tetragonal gamma-LiAlO2(001) surface, 6.3 Å film / PBEsol+D3 / ionisation energy 6.3 eV
In2Ga2As3Sb (Amm2, #38) / LDA / bulk modulus K 61 GPa
YRu2Si2(100) surface (I4/mmm, #139), 8.3 Å film / r2SCAN / electronic density of states near the Fermi level (within about 0.2 eV) 0.622 states/eV per atom
In3PAs2(11-20) surface (P3m1, #156), 6.4 Å film / PET-OMAD-S (machine-learned potential) / surface formation energy 0.6 J m⁻²
HfSTe, V substituting for Hf in a sheet, under +2% of biaxial strain in its plane, 25% V / PBE (remark: doubtful) / electron work function 5.2 eV
Al2In2AsSb3 (Cmm2, #35) / PET-OMAD-S+D3(BJ) (machine-learned potential) / ΔE_mix vs. P-43m Al4AsSb3 and P-43m In4AsSb3 6.422 meV/atom
PbGe (P3m1), Sb substituting for Pb (site 1 of 3), 1 in 12 / optB88-vdW (remark: doubtful: it includes the strain energy of another functional's geometry) / substitutional energy 0.5 eV
Cu (Fm-3m, #225), palladium on a lattice site (Pd_Cu), 1 in 27 / PBE / substitutional energy -0.5 eV
Ga3ScAl2N6 (P31m), Pb substituting for Ga, 16.7% Pb / HSE06 / calculated maximum bandgap in the neighbourhood of the Fermi energy 1.163 eV / calculated energy of the lowest unoccupied state relative to the highest occupied state 0.502 eV / total spin moment ms of the cell 0.996 μ_B / maximum local spin moment 0.169 μ_B
CoNi2Al3 (P-3m1, #164) / PBE / electronic density of states near the Fermi level (within about 0.4 eV) 0.583 states/eV per atom
AlGaP2 (P3m1), (11-20) surface, 7.8 Å film / HSE06@PBE / ionisation energy 6.2 eV
SnGeSb4Te8 (C2/m), sheet, 1 layer / HSE06@PBE / calculated lowest direct bandgap 1.016 eV
Pt2AgCu3(010) surface (Amm2, #38), 7.4 Å film / PBEsol (remark: doubtful) / electronic density of states near the Fermi level (within about 0.2 eV) 0.396 states/eV per atom
Sb2SeTe2 (Cm, #8), sheet, 1 layer / r²SCAN+rVV10 / calculated lowest direct bandgap 1.028 eV; vs experimental value: bulk Sb2SeTe2 (alloy, R-3m): band gap 0.38 eV (4.2 K, infrared transmission)
FeCo3(110) surface (Pmmm, #47), 6.0 Å film / PBE / electron work function 3.8 eV
W3Ag2 (Fmmm, #69) / MACE-MPA-0 (machine-learned potential) (remark: without LO-TO splitting) / highest optical phonon frequency at Γ 147 cm⁻¹
PbF2 (Immm, #71), oxygen at the fluorine position (O_F), under +1.6% of biaxial strain in the (110) plane, 25% O / PBE / calculated maximum bandgap in the neighbourhood of the Fermi energy 1.546 eV / calculated energy of the lowest unoccupied state relative to the highest occupied state 0.000 eV; vs experimental value: undoped PbF2 (CaF2 type, Fm-3m): band gap 5.0 eV (approximate)
Hg (P6/mmm, #191) / PBEsol (remark: doubtful) / lattice constant a 5.281 angstrom / lattice constant c 3.025 angstrom
Fe3Ge2 (P-6m2), (11-20) surface, 7.9 Å film / PBEsol / calculated energy band gap 0.0 eV
CuPt-ordered In2PAs (R3m), (11-20) surface, 4.2 Å film / HSE06@PBE / calculated energy band gap 2.2 eV
HfCl4 (P2/c, #13) / PBE+D3(BJ) / relative permittivity εr (electronic contribution, averaged over directions) 3.242 / long-wavelength refractive index n∞ averaged over polarisation directions 1.800
Ga3AlAs3Sb (Cm) / MACE-MPA-0 (machine-learned potential) / V/N 25 Å^3/atom
Ti3VSi2Ge2 (Pmmm, #47) / r2SCAN / electronic density of states near the Fermi level (within about 0.4 eV) 0.591 states/eV per atom
Ga4P3N (P-43m), neutral Ga-on-P antisite, 32-atom cell / PBE / electronic density of states near the Fermi level (within about 0.4 eV) 0.097 states/eV per atom
GaSe, Sn substituting for Ga in a sheet, 1 in 18 / PBEsol / electron work function 4.1 eV
La2C2IBr, sheet / PBEsol / electronic density of states near the Fermi level (within about 0.4 eV) 0.284 states/eV per atom
NaCl-type InTe(001) surface, 15.7 Å film / SevenNet-0 (machine-learned potential) / surface formation energy 0.1 J m⁻²
CoAl2 (P-3m1, #164) / PET-OMat-S (machine-learned potential) / G_VRH 40.86 GPa / Young's modulus (Voigt–Reuss–Hill average) 107.7 GPa / single-crystal elastic constant C11 165.5 GPa / single-crystal elastic constant C12 85.62 GPa / single-crystal elastic constant C13 66.66 GPa / single-crystal elastic constant C33 131.6 GPa
In3AlGaAs5(010) surface (Cm, #8), 8.4 Å film / PBE0@PBE / electron affinity 3.5 eV
LiSrTiH6 (F-43m, #216) / r2SCAN / lattice constant a 7.638 angstrom
CdZn3O4 (P3m1, #156) / HSEsol / calculated lowest direct bandgap 1.586 eV; vs experimental value: CdZn3O4 (alloy, P63mc): band gap 2.46 eV (film, near-band-edge luminescence)
4H-ZnS, neutral vacant sulfur site (Va_S) (site 1 of 2), under +2.4% of biaxial strain in the (0001) plane, 32-atom cell, S-rich / PBE / ΔEf 3.6 eV